Calculations on Hf3GeSn2 (P3m1) with optB88-vdW yield a formation energy of 0.07 eV/atom.

With LDA, we obtain for Zr4GaN3 (No. 221) a formation energy of -1.32 eV/atom.

With HSE, we obtain for copper indium sulfide (No. 31) (remark: doubtful: it includes the strain energy of another functional's geometry) a formation energy of -0.56 eV/atom. In experiments on CuInS2 (I-42d), the formation enthalpy is -221.7 kJ/mol.

With GGA-PBEsol, we obtain for V2Al (No. 63) a formation energy of -0.14 eV/atom.

Calculations on AgCuGa2Te3S (Cm) with PET-MAD-S 1.6+D3(BJ) (machine-learned potential) yield a formation energy of -0.38 eV/atom.

Calculations on In2AlSbAs2 (No. 8) with GGA-PBEsol yield a formation energy of -0.20 eV/atom.

Calculations on Be2CdSe2Te (Cmc21) with r²SCAN+D4 yield a formation energy of -0.73 eV/atom.

With TM, we obtain for Mg4ScAg (No. 123) a formation energy of -0.08 eV/atom.

Calculations on Ba2SrZnS4 (No. 10) with r²SCAN+SOC yield a formation energy of -1.84 eV/atom.

Calculations on RbBeBr3 (Cmc21) with GGA-PBEsol yield a formation energy of -1.48 eV/atom.

With PET-OMAD-S+D3(BJ) (machine-learned potential), we obtain for Pb2ZnI6 (No. 162) a formation energy of -0.86 eV/atom.

Calculations on SrOsIrSe6 (No. 149) with PET-OMat-S (machine-learned potential) (remark: doubtful: it relaxed to a cell whose proportions differ from the given one's by over 8%) yield a formation energy of -0.41 eV/atom.